Computed values

Compound; Symmetry; Case; Theory; Remark; Result; lab value
HfTi2S5Se; P3m1; -; r2SCAN+D3(BJ); without LO-TO splitting; top zone-centre optical mode 372 cm^-1; -
ZrO2; P42/nmc; -; r2SCAN; -; "average κ_L at 300 K 5.316 W m-1 K-1; lattice contribution to the thermal conductivity normal to the c axis at 300 K 5.865 W m-1 K-1; phonon thermal conductivity along the c-axis at 300 K 4.217 W m-1 K-1; direction-averaged lattice contribution to the thermal conductivity at 300 K with every element isotopically pure 5.333 W m-1 K-1"; thermal conductivity 2.5 W/(m K) (tetragonal, ceramic, 293 K, Y2O3-stabilised (Y-TZP)), thermal conductivity 2.3 W/(m K) (TZP ceramic), thermal conductivity 3 W/(m K) (tetragonal (Y-TZP), ceramic, yttria-stabilised)
Na2RhO2F; P-3m1; -; LDA; -; CBM effective mass 1.30 mₑ; -
lanthanum tantalum oxide (LaTaO4); P2/c; -; PBEsol; without LO-TO splitting; top zone-centre optical mode 780 cm^-1; LaTaO4 (P21/c): highest zone-centre phonon 832 cm⁻¹ (polycrystal, 97.5% dense, infrared reflectivity fit)
ε-Cu3Sn; Pmmn; -0.8% biaxial strain in the (001) plane; r2SCAN+SOC; -; atomic volume 14.0 Å³/atom; unstrained Cu3Sn (Pmmn): volume 14.05 Å³/atom (diffraction)
zirconium tin selenide (ZrSn3Se8); R-3m; -; HSE06+D3(BJ); -; atomic volume 25.0 Å³/atom; -
Cd3Be3Se4Te2; P3m1; -; r2SCAN+SOC; -; enthalpy of formation -0.60 eV atom⁻¹; -
Ta-Mo compound Ta4Mo; R-3m; uniaxial strain ε = +0.75% along [11-20]; HSE06; -; atomic volume 17.5 Å³/atom; -